According to EAM (force field), hcp magnesium in P63/mmc (-2% biaxial strain parallel to (0001)) has a volume of 22.0 A^3/atom. In the lab, unstrained Mg (P63/mmc) shows a volume of 23.24 Å³/atom (diffraction).
At the PBE+D3(BJ) level, Li2P3 in C2/m shows a volume of 17.9 A^3/atom.
At the DFT-LDA level, CaCu5 in P6/mmm shows a volume of 13.9 A^3/atom.
At the DFT-LDA level, PbCdI4 in P4/mmm shows a volume of 36.4 A^3/atom.
According to GGA-PBEsol, cubic perovskite lead zirconate has a volume of 14.2 A^3/atom. In experiments on PbZrO3 (Pbam), the volume is 14.25 Å³/atom (300 K, diffraction).
According to GGA-PBEsol, titanium dioxide (TiO2) in P3221 (-1.2% biaxial strain parallel to (11-20)) has a volume of 19.1 A^3/atom. As measured, unstrained TiO2 (P42/mnm) has a volume of 10.41 Å³/atom (diffraction).
At the SevenNet-0 (machine-learned potential) level, MgZnAsF in P3m1 (at 4 GPa) shows a volume of 19.6 A^3/atom.
According to GGA-PBEsol, Co2Cu3 in R-3m has a volume of 10.9 A^3/atom.
At the rigid-ion Morse (force field) level, SnSiO4 in Ima2 shows a volume of 25.1 A^3/atom.
At the rev-vdW-DF2 level, CuGeAl2S5 in P3m1 shows a volume of 17.6 A^3/atom.
At the GGA-PBE level, CuAu-ordered Ga2AsSb shows a volume of 26.9 A^3/atom.
According to GGA-PBE, Sb4Al2P3As3 in P3m1 has a volume of 31.4 A^3/atom.
According to GGA-PBEsol, SnSi3Ge4 in P3m1 has a volume of 22.9 A^3/atom.
According to r2SCAN+rVV10, SnGe2SiO8 in Cmm2 has a volume of 9.5 A^3/atom.
According to GFN1-xTB (tight binding), W2SSe3 in P3m1 (-0.75% biaxial strain parallel to (0001)) has a volume of 18.1 A^3/atom.
At the SevenNet-l3i5 (machine-learned potential) level, Al5As2Sb3 in I-4m2 shows a volume of 27.8 A^3/atom.
At the r2SCAN meta-GGA level, Pt in Im-3m shows a volume of 15.5 A^3/atom. As measured, Pt (Fm-3m) has a volume of 15.09 Å³/atom (diffraction).
At the r2SCAN+rVV10 level, rocksalt titanium nitride shows a volume of 9.5 A^3/atom. When it is measured, the volume is 9.51 Å³/atom (diffraction).
At the GGA-PBEsol level, cubic perovskite barium zirconate (-1% biaxial strain parallel to (111)) shows a volume of 14.5 A^3/atom. Experiment gives unstrained BaZrO3 (Pm-3m) a volume of 14.73 Å³/atom (diffraction).
At the GGA-PBEsol level, SrLaZnNbO6 in F-43m shows a volume of 12.7 A^3/atom.
According to MACE-MPA-0 (machine-learned potential), MgCd2Te3 in P3m1 (uniaxial strain ε = -1.2% along [11-20]) has a volume of 35.9 A^3/atom.
At the GGA-PBEsol level, CsTlPtCl3Br3 in R3m shows a volume of 29.4 A^3/atom.
At the GGA-PBE level, MgS in P63mc (at 4.5 GPa) shows a volume of 22.0 A^3/atom. Measurements on MgS (Fm-3m) at ambient pressure find a volume of 17.61 Å³/atom (diffraction).
According to SCAN, Ru4Ge3Si in R3 has a volume of 13.8 A^3/atom.